First-principles data

| compound | symmetry | system | theory | theoretical energy gap [eV] | measured |
|---|---|---|---|---|---|
| germanium(IV) oxide | P6422 | - | HSE06@PBE | 4.85 | GeO2 (rutile, P42/mnm): band gap = 4.68 eV (10 K, optical absorption) |
| niobium monophosphide (110) | I41md | 5.9 Å film | rSCAN | 0.00 | bulk NbP (non-centrosymmetric tetragonal, I41md): band gap = 0 eV (metallic, no gap) |
| Ta2WRu | P4/mmm | (110) surface, 11.2 Å film | GGA-PBEsol | 0.00 | - |
| scheelite-type zirconium orthogermanate | - | - | DFT-LDA | 3.87 | - |
| In4CdZnO8 | F-43m | - | HSE06@PBE | 2.60 | - |
| InAl2P3 | I-4m2 | (100) surface, 5.9 Å film | optB88-vdW | 0.52 | - |
| Al2CoRu (110) | P4/mmm | 8.2 Å film | GGA-PBE | 0.00 | - |
| BiSbSe2Te | P2/m | sheet, 2 layers | r2SCAN+rVV10 | 0.75 | bulk BiSbSe2Te (tetradymite solid solution, R-3m): band gap = 0.3 eV (77 K, scanning tunneling spectroscopy) |
| SiCO4 | Cc | - | PBE0@PBE | 9.22 | - |
| LaNbO4 | I41/a | - | DFT-LDA | 4.10 | LaNbO4 (monoclinic fergusonite, C2/c): band gap = 4.35 eV (powder, UV-vis diffuse reflectance) |
| In4Te2SeS | - | sheet | PBE+D3(BJ) | 1.25 | - |
| NiPdSi (10-10) | P-62m | 16.0 Å film | GGA-PBEsol | 0.00 | - |